cubic RuHfSi (F-43m) (under 16 GPa) was studied in GGA-PBE, where its volume equals 17 Å³ per atom.
orthorhombic Zn2NiMnTe4 (Pmm2) was studied in TASK, where its magnetic moment equals 0.9 μB per atom.
Within PET-OMat-S (machine-learned potential), tetragonal HfO2 ([001] axis strained uniaxially by -2%) is found to have a volume of 11 Å³ per atom. In experiments on unstrained HfO2 (P21/c), the volume is 11.53 Å³/atom (diffraction).
tetragonal Cu4TlSe3 (P4/mmm) was studied in revPBE, where its density of states within about 0.2 eV of the Fermi level equals 0.442 states/eV per atom.
Within GGA-PBEsol, rhombohedral CoRu (R-3m) is found to have a density of 11.02 g/cm³, a mean distance to the nearest neighbour of 2.499 Å, a lattice constant a of 2.599 Å, a lattice constant c of 24.74 Å and a mean distance from the Co site to its 12 nearest neighbours of 2.549 Å.
Within LDA, Cd5ZnS5Se (P2) (+3% uniaxial strain along [001], other dimensions held) is found to have a computed smallest direct gap of 0.716 eV.
monoclinic ordered Hf0.5Zr0.5O2 (Pc) ([100] axis strained uniaxially by -0.5%) was studied in GGA-PBE, where its longest distance from Zr to its first shell of neighbours equals 2.291 Å and its mean transverse strain equals 0.134 %.
NaCl-type YbSe (under biaxial strain of +1% in the (001) plane) was studied in PET-OMat-S+D3(BJ) (machine-learned potential), where its volume equals 22 Å³ per atom. In experiments on unstrained YbSe (Fm-3m), the volume is 26.09 Å³/atom (diffraction).